At the r²SCAN level, Ca3(BO3)2 (space group R-3c) shows a high-frequency relative permittivity of 3.01, a min. optical phonon freq. (Γ point) of 78 cm-1 and a highest phonon frequency at Γ with the non-analytical term correction of 1370 cm-1.
At the r²SCAN level, Nb2Fe3Ru (space group #194) shows a total magnetic moment per atom of 0.00 μB per atom.
According to GGA-PBEsol, the (201) surface of TiIn (space group P4/mmm) has a work function φ of 4.00 eV.
At the r²SCAN level, PuCmFe4 (space group #166) shows a heat of formation of 0.02 eV/atom.
According to r²SCAN+U, Ni2TiO5 (space group P-1) has a density ρ of 4.75 g/cm^3.
According to r²SCAN, Ba3SrCu2Se4 (space group #143) has a total magnetic moment per atom of 0.00 μB per atom.
According to HSE, Zr3B2P8O24F10 (space group #2) has a calculated E_g^dir of 6.77 eV.
According to HSE, Y8MnFe3Sc3AlO24 (space group #9) has an average altermagnetic spin splitting (HSE06) of 0.132 eV.
At the GGA-PBEsol level, β-dichromium nitride shows a volume per atom of 9.3 Å³/atom. Experimentally, it has a volume of 9.97 Å³/atom (diffraction).
At the r²SCAN level, Ru2SiO6 (space group #148) shows a density ρ of 5.25 g/cm^3, an energy relative to competing phases of 304 meV/atom and an atomization energy per atom of 5.31 eV/atom.
At the r²SCAN+U level, magnesite (magnesium carbonate) (space group #167) shows a total magnetic moment per atom of 0.00 μB per atom.
According to r²SCAN0, BeBPO4F2 (space group Fdd2) has a volume per atom of 11.2 Å³/atom.
According to r²SCAN, Be6In5Al7Si6N24 (space group #1) has a bulk modulus B of 201 GPa.
At the r²SCAN level, Cs2RuH8 (space group #15) shows an energy cost of H2 loss of 0.37 eV per molecule and a first-step weight loss due to H2 release of 0.90 %.
At the r²SCAN+rVV10 level, PdCuSb2 (space group #164) shows a density ρ of 8.69 g/cm^3, an atomization energy per atom of 3.76 eV/atom and a total density of states (TDOS) at E_F of 0.398 per eV per atom.
At the r²SCAN+rVV10 level, the (001) facet of SnSiS3 (space group #12) shows a surface energy σ of 0.13 J m⁻².